- C38-type manganese aluminum germanide, +0.5% [100] uniaxial strain: DFT (PBEsol) N(E) within ~0.2 eV of EF 0.570 states/eV per atom, spin polarization near the Fermi level -46.49 %, maximum site-projected spin moment 1.799 μB, energy difference ΔE with respect to the unstrained lattice 0.115 meV/atom, longitudinal stress in uniaxial tension (+) or compression (−) 0.543 GPa; vs expt.: unstrained MnAlGe (P4/nmm): ordered moment = 1.4 μB (powder, for Mn, neutron diffraction)
- AlBN2 in P-4m2, -1.5% biaxial strain in the (110) plane: PET-OMat-S (machine-learned potential) energy difference ΔE with respect to the unstrained lattice 5.975 meV/atom, average in-plane stress (σxx + σyy)/2 (tensile > 0) -7.878 GPa
- tetragonal ordered Cd0.4Zn0.6Se in I-4m2, +3.6% (001) biaxial strain: RS-DDH calculated lowest direct bandgap 1.711 eV
- tetragonal In2CuAgTe4 in I-4: r2SCAN0 calculated lowest direct bandgap 1.726 eV